DFT results

compound; space group; case; theory; remark; result; lab value
(110)-oriented VPt4 surface; I4/m; 13.0 Å film; DFT-HSE06; doubtful: it includes the strain energy of another functional's geometry; specific surface energy 2.32 J/m2; -
La4Ag3Sn; I4/mmm; -; DFT-r2SCAN; -; density of states within about 0.2 eV of the Fermi energy 1.020 states/eV per atom; -
Cd2SnGeP3As; P1; -; DFT-HSE06; -; calculated Eg 1.16 eV; -
Be2Pr2GeO7; P-421m; -; DFT-PBEsol; not the ground state; "cell parameter a 7.540 Å; c-axis length 4.893 Å; D_calc 5.784 g/cm³; average nearest-neighbor distance 1.763 Å; min. internuclear distance 1.573 Å"; a = 7.611, c = 4.919 Å (diffraction)
(11-20)-oriented Al5P2AsSb2 surface; R3m; 8.2 Å film; DFT-HSE06; -; calculated Eg^dir 1.769 eV; -
Ag5Pb2O6; P-31m; Bi(Ag) defect (3-fold site), 1 in 10; DFT (LDA); doubtful: it includes the strain energy of another functional's geometry; substitution energy E_sub 0.29 eV; -
ZrMnZn4; F-43m; neutral Mn vacancy, 24-atom cell; PBEsol+DMFT; -; "largest paramagnetic-state d-shell local moment at long times 2.318 Bohr magnetons; largest unscreened (instantaneous) d-shell local moment 2.934 Bohr magnetons"; -
(001)-oriented TaNiGe surface; Pnma; 10.7 Å film; r²SCAN+rVV10; -; electron work function 4.37 eV; -
SrHfP2O8; C2/m; neutral O vacancy (site 1 of 3), 36-atom cell; DFT-HSE06; -; "calculated largest gap near EF 5.124 eV; calculated energy gap between occupied and unoccupied states 5.124 eV"; -
(001)-oriented TaNi4P2 surface; P42/mnm; 5.2 Å film; DFT-PBEsol; -; electron work function 4.87 eV; -
Cd3Hg2ZnSbSe5; P1; middle pair; PBE0; -; "calculated largest gap near EF 1.471 eV; calculated energy gap between occupied and unoccupied states 1.471 eV"; -
CdIn2GeAs4; I-42m; (100) surface, 12.0 Å film; DFT-r2SCAN; -; specific surface energy 1.03 J/m2; -
Ruddlesden–Popper Sr3Ti2O7; I4/mmm; K substituting for Sr (12-fold site), 1 in 6; DFT-r2SCAN; -; "cell parameter a 3.919 Å; c-axis length 20.36 Å; ⟨d⟩ from the doped site to its 12 NNs 2.797 Å; change in cell volume per atom 0.437 %"; -
Na2PuCl6; C2/m; -; DFT-PBEsol; -; largest atomic spin magnetic moment 4.281 Bohr magnetons; -
EuHgGeSe4; Ama2; Ga(Ge) defect, 1 in 4; TASK; -; "total spin moment per cell 27 Bohr magnetons; largest atomic spin magnetic moment 6.427 Bohr magnetons"; -
FeCoPt4Ni6; Immm; -; PET-OMat-S (machine-learned potential); -; "polycrystalline transverse sound velocity 2.548 km s⁻¹; ΘD (elastic) 363.0 K"; -
MgZrPtAg; F-43m; Hf substituting for Zr, 1 in 8; r²SCAN+SOC; doubtful: it includes the strain energy of another functional's geometry; substitution energy E_sub 0.06 eV; -
CsRbSrSn2S4; Cm; -; PET-OMAD-S (machine-learned potential); -; E_f -1.13 eV per atom; -
LaAgSeTe; R-3m; -; DFT-HSE06; -; E_f -1.40 eV per atom; -
Ta4MoS3Se7; R3m; neutral Vac(S) defect (site 3 of 3), 45-atom cell; r²SCAN+SOC; -; density of states within about 0.4 eV of the Fermi energy 0.468 states/eV per atom; -
Sc3Ru2NiSn3; -; (10-10) film, about 13 Å thick (on the ordered crystal's own axes); DFT-r2SCAN; -; density of states within about 0.2 eV of the Fermi energy 0.786 states/eV per atom; -
(110)-oriented HfPd2In surface; P4/mmm; 7.1 Å film; DFT-r2SCAN; -; "average nearest-neighbor distance 2.752 Å; slab thickness d between the centres of the outermost atoms 4.994 Å; min. internuclear distance 2.679 Å"; -
SrSeO3; P21/m; -; MACE-MPA-0 (machine-learned potential); -; volume per atom 16.2 Å3/atom; volume = 15.29 Å³/atom (295 K, diffraction)
Nb2C; -; (010) film, about 8 Å thick; N12; -; electron work function 3.07 eV; -